Computed values

[GGA-PBEsol] orthorhombic PdPt3Co2Si3 in Amm2, +2.25% [100] uniaxial strain, lateral dimensions fixed: D(E) averaged from about 0.2 eV below to about 0.2 eV above EF = 0.709 states/eV per atom, spin polarization near EF = -70.37 %, maximum site-projected spin moment = 1.070 μB, energy difference ΔE with respect to the unstrained lattice = 4.621 meV atom⁻¹, uniaxial stress (tension positive) = 4.851 GPa
[GGA-PBE] rhombohedral Nb2Ta3C5 in R-3m: D(E) averaged from about 0.2 eV below to about 0.2 eV above EF = 0.345 states/eV per atom
[r²SCAN] trigonal MnAs2O6 in P-31m: magnetic moment per atom = 0.56 Bohr magnetons per atom
[WC] orthorhombic In6SbBi5 in Pmm2, -1% (001) biaxial strain: calculated Eg = 0.00 eV
[PET-OMat-S (machine-learned potential)] CdZn3O4 in P-4m2: c44 = 46.63 GPa
[HSE] Ba2FeNbO6 in P4/mmm, -3% biaxial strain in the (110) plane (remark: not the ground state): maximum site-projected spin moment = 4.200 μB
[DFT-LDA] ZrSiC2 in P-6m2 (remark: without LO-TO splitting): maximum zone-center phonon frequency (no LO-TO splitting) = 806 cm-1
[GGA-PBEsol] LaFe2AsN in Cmcm: longest As–neighbour distance in the first coordination sphere = 2.436 Å
[DFT-LDA] orthorhombic PdBa2O3 in Immm, -1.5% (001) biaxial strain: mean atomic volume = 16.3 Å3/atom; vs experimental value: unstrained PdBa2O3 (Immm): volume 17.39 Å³/atom (diffraction)
[PET-OMAD-S (machine-learned potential)] orthorhombic Nb2W3 in Fmmm: ΔEf = -0.01 eV per atom
[GGA-PBE] HfFe6Ge6-type Sn6Mn6Lu, -1% (0001) biaxial strain: magnetic moment per atom = 0.97 Bohr magnetons per atom
[DFT-LDA] CdSMoO6, sheet: E_vac − E_VBM = 8.92 eV
[r²SCAN] WP in P-6m2: θD from the mean sound velocity = 483.5 K; vs experimental value: WP (Pnma): Debye temperature 472 K (single crystal, calorimetric, low-temperature specific heat)
[RPBE] rock-salt ZrN in Fm-3m, +3% biaxial strain in the (001) plane: mean atomic volume = 12.8 Å3/atom; vs experimental value: unstrained ZrN (Fm-3m): volume 11.99 Å³/atom (diffraction)
[GGA-PBE] Sc6InN7 in R-3m, +0.75% uniaxial strain along [11-20] (remark: doubtful: the gap is so narrow that the bands may be inverted): electron effective mass = 0.34 m_0
[GGA-PBE] orthorhombic AlGa2CoDy8 in Cmc21: unit-cell parameter a = 10.07 Å, cell parameter along the b axis = 17.48 Å, c = 6.889 Å
[rSCAN] Sc3Al2BN6 in P3m1: electron effective mass = 0.72 m_0
[HSEsol] orthorhombic V2GeO4F2 in Pnma: magnetic moment per atom = 0.44 Bohr magnetons per atom
[r²SCAN+D3(BJ)] trigonal Sn2SSe3 in P-3m1, 1.5 GPa: electron effective mass = 0.31 m_0
[GGA-PBEsol] orthorhombic Ga2AlN3 in Cmc21, +3.6% [010] uniaxial strain, lateral dimensions fixed: total (electronic + ionic) dielectric constant = 10.3
[MACE-MPA-0+D3(BJ) (machine-learned potential)] RbF in Fm-3m: polycrystalline longitudinal sound velocity = 3.370 km/s, S-wave velocity of the polycrystalline material = 1.869 km/s, θD from the mean sound velocity = 219.9 K; vs experimental value: longitudinal speed of sound 3.42 km/s (rock salt, polycrystal), transverse speed of sound 1.82 km/s (rock salt, polycrystal), Debye temperature 222 K (rocksalt, from elastic constants, zero-temperature value from experimental elastic constants)
[PET-MAD-S 1.6 (machine-learned potential)] monoclinic GePb3C6 in Cm: lowest zone-centre optic mode frequency (negative when imaginary) = 16.42 cm-1
[PET-OMAD-S (machine-learned potential)] trigonal GaCI in P-3m1 (remark: doubtful: it includes the strain energy of another functional's geometry): ΔEf = 0.31 eV per atom
[GW (G0W0@PBE)] cubic perovskite SnCaO3 in Pm-3m: calculated Eg = 3.46 eV; vs experimental value: SnCaO3 (orthorhombic perovskite): band gap 4.4 eV
[DFT-LDA] monoclinic V2CoS2Se2 in Cm: shortest V–neighbor distance in the first coordination shell = 2.257 Å, longest V–neighbour distance in the first coordination sphere = 2.798 Å
[GGA-PBEsol] cuprite Cu2O, under biaxial strain of +1.5% in the (001) plane, other dimensions fixed: ⟨dNN⟩ = 1.851 Å, shortest Cu–neighbor distance in the first coordination shell = 1.851 Å, longest Cu–neighbour distance in the first coordination sphere = 1.851 Å
[GGA-PBEsol] orthorhombic Ru12Mo3W in Pmm2, [001] axis strained uniaxially by -1%: longest W–neighbour distance in the first coordination sphere = 2.730 Å, mean transverse strain ε_trans = 0.278 %
[PBEsol+U] HfZr2TiO8 in C222, C222 order with 50% unlike pairs: relative energy taking the C222 atomic ordering with 100% unlike-species pairs as zero = 1.402 meV atom⁻¹
[GLLB-SC] trigonal AlBN2 in P3m1, -1.5% (0001) biaxial strain (remark: doubtful): electron effective mass = 1.07 m_0
[DFT-LDA] rhombohedral Tl3AsS3 in R3m, -2% (11-20) biaxial strain: directionally averaged hole effective mass (harmonic mean) = 0.513 m_0
[GGA-PBEsol] orthorhombic Co3RuSi8 in Cmmm, -2.25% (001) biaxial strain: D(E) averaged from about 0.4 eV below to about 0.4 eV above EF = 0.381 states/eV per atom, average in-plane normal stress (+ tensile, − compressive) = -6.734 GPa
[PET-MAD-S 1.6 (machine-learned potential)] orthorhombic VTa2CN2 in Amm2: mean atomic volume = 11.1 Å3/atom